DFT results

DFT (r2SCAN) run on CuAl (space group P6₃/mmc, hexagonal) finished: basal-plane ρ_e-ph at 300 K = 8.936 micro-ohm cm, c-axis electron-phonon resistivity at 300 K = 8.999 micro-ohm cm, electron-phonon coupling constant λ = 0.370, conduction-electron mean free path at 300 K = 12.80 nm [observed: CuAl (C2/m): resistivity 11.4 μΩ cm, resistivity 8.7 μΩ cm (295 K)]
DFT (PBEsol) run on Ti₂AlN (space group P6₃/mmc, hexagonal) finished: basal-plane ρ_e-ph at 300 K = 16.56 micro-ohm cm, c-axis electron-phonon resistivity at 300 K = 22.43 micro-ohm cm, electron-phonon coupling constant λ = 0.266, conduction-electron mean free path at 300 K = 8.686 nm [observed: resistivity 25 μΩ cm (MAX phase, 300 K, residual resistivity ratio 8.5), resistivity 35.002 μΩ cm (MAX phase, polycrystal, conductivity of a pellet)]
DFT (PBEsol) run on LiMg (space group P4/mmm, tetragonal), 1 + 1 superlattice finished: basal-plane ρ_e-ph at 300 K = 6.725 micro-ohm cm, c-axis electron-phonon resistivity at 300 K = 6.690 micro-ohm cm, electron-phonon coupling constant λ = 0.311, conduction-electron mean free path at 300 K = 15.59 nm
DFT (r2SCAN) run on B2 YZn, +2% biaxial strain in the (001) plane finished: basal-plane ρ_e-ph at 300 K = 37.65 micro-ohm cm, c-axis electron-phonon resistivity at 300 K = 52.37 micro-ohm cm, electron-phonon coupling constant λ = 0.582, conduction-electron mean free path at 300 K = 3.082 nm [observed: unstrained YZn (β' (ordered beta-brass type), Pm-3m): resistivity 30 μΩ cm (single crystal, 298 K, approximate value)]
DFT (PBEsol) run on platinum, -3% biaxial strain in the (001) plane finished: basal-plane ρ_e-ph at 300 K = 8.101 micro-ohm cm, c-axis electron-phonon resistivity at 300 K = 7.705 micro-ohm cm, electron-phonon coupling constant λ = 0.579, conduction-electron mean free path at 300 K = 5.857 nm [observed: unstrained Pt (Fm-3m): resistivity 10.6 μΩ cm (wire), electron–phonon coupling constant 0.6 (empirical, from tunnelling, Tc and specific heat); unstrained Pt (fcc, Fm-3m): resistivity 9.83 μΩ cm (293 K)]
DFT (PBEsol) run on rocksalt tin arsenide (space group Fm3̄m, cubic), +1% uniaxial strain along [001] finished: basal-plane ρ_e-ph at 300 K = 7.598 micro-ohm cm, c-axis electron-phonon resistivity at 300 K = 8.623 micro-ohm cm, electron-phonon coupling constant λ = 0.485, conduction-electron mean free path at 300 K = 11.96 nm [observed: unstrained SnAs (Fm-3m): resistivity 50 μΩ cm (298 K); unstrained SnAs (NaCl-type (rock salt), Fm-3m): electron–phonon coupling constant 0.7 (by McMillan's formula, heat capacity with McMillan formula)]
DFT (PBEsol) run on hexagonal close-packed osmium, at 3 GPa finished: basal-plane ρ_e-ph at 300 K = 7.760 micro-ohm cm, c-axis electron-phonon resistivity at 300 K = 5.210 micro-ohm cm, electron-phonon coupling constant λ = 0.405, conduction-electron mean free path at 300 K = 8.950 nm [observed: Os (P63/mmc) at ambient pressure: electron–phonon coupling constant 0.39 (by McMillan's formula); Os (hcp, P63/mmc) at ambient pressure: resistivity 9.1 μΩ cm (polycrystal, 295 K); Os (hexagonal, P63/mmc) at ambient pressure: resistivity 9.5 μΩ cm (298 K)]
DFT (PBEsol) run on rock-salt LuS (space group Fm-3m), +1.5% biaxial strain in the (001) plane finished: basal-plane ρ_e-ph at 300 K = 26.22 micro-ohm cm, c-axis electron-phonon resistivity at 300 K = 21.35 micro-ohm cm, electron-phonon coupling constant λ = 0.807, conduction-electron mean free path at 300 K = 3.934 nm
DFT (PBEsol) run on niobium gallium carbide MAX phase (space group P6₃/mmc, hexagonal) finished: basal-plane ρ_e-ph at 300 K = 16.80 micro-ohm cm, c-axis electron-phonon resistivity at 300 K = 42.25 micro-ohm cm, electron-phonon coupling constant λ = 0.385, conduction-electron mean free path at 300 K = 6.779 nm
DFT (r2SCAN) run on TaNbC (space group P3m1, trigonal), on the lattice of TaNbN finished: basal-plane ρ_e-ph at 300 K = 17.54 micro-ohm cm, c-axis electron-phonon resistivity at 300 K = 14.29 micro-ohm cm, electron-phonon coupling constant λ = 0.191, conduction-electron mean free path at 300 K = 16.29 nm
DFT (r2SCAN) run on gold, +2% biaxial strain in the (001) plane, other dimensions held finished: basal-plane ρ_e-ph at 300 K = 4.027 micro-ohm cm, c-axis electron-phonon resistivity at 300 K = 3.981 micro-ohm cm, electron-phonon coupling constant λ = 0.277, conduction-electron mean free path at 300 K = 22.52 nm [observed: unstrained Au (Fm-3m): resistivity 2.35 μΩ cm (bulk), resistivity 2.19 μΩ cm (293 K), electron–phonon coupling constant 0.13 (femtosecond pump-probe reflectivity)]
DFT (PBEsol) run on D022 NbAl3 (space group I4/mmm) (remark: doubtful) finished: basal-plane ρ_e-ph at 300 K = 22.31 micro-ohm cm, c-axis electron-phonon resistivity at 300 K = 19.34 micro-ohm cm, electron-phonon coupling constant λ = 0.066, conduction-electron mean free path at 300 K = 43.74 nm
DFT (PBEsol) run on Pt3Cu (space group P-6m2), on the lattice of Ru3Cu finished: basal-plane ρ_e-ph at 300 K = 7.709 micro-ohm cm, c-axis electron-phonon resistivity at 300 K = 13.64 micro-ohm cm, electron-phonon coupling constant λ = 0.365, conduction-electron mean free path at 300 K = 7.530 nm
DFT (PBEsol) run on nickel monoaluminide (space group R3̄m, rhombohedral) finished: basal-plane ρ_e-ph at 300 K = 7.069 micro-ohm cm, c-axis electron-phonon resistivity at 300 K = 3.581 micro-ohm cm, electron-phonon coupling constant λ = 0.191, conduction-electron mean free path at 300 K = 18.52 nm [observed: NiAl (Pm-3m): resistivity 9.8 μΩ cm (295 K); NiAl (Pm-3m): resistivity 9.3 μΩ cm (300 K)]
DFT (PBEsol) run on NiAs-type PtSn, -3.6% biaxial strain in the (0001) plane, other dimensions held finished: basal-plane ρ_e-ph at 300 K = 6.394 micro-ohm cm, c-axis electron-phonon resistivity at 300 K = 12.63 micro-ohm cm, electron-phonon coupling constant λ = 0.356, conduction-electron mean free path at 300 K = 13.97 nm
DFT (r2SCAN) run on TaMo (space group P4/nmm, tetragonal) finished: basal-plane ρ_e-ph at 300 K = 5.774 micro-ohm cm, c-axis electron-phonon resistivity at 300 K = 6.763 micro-ohm cm, electron-phonon coupling constant λ = 0.310, conduction-electron mean free path at 300 K = 13.05 nm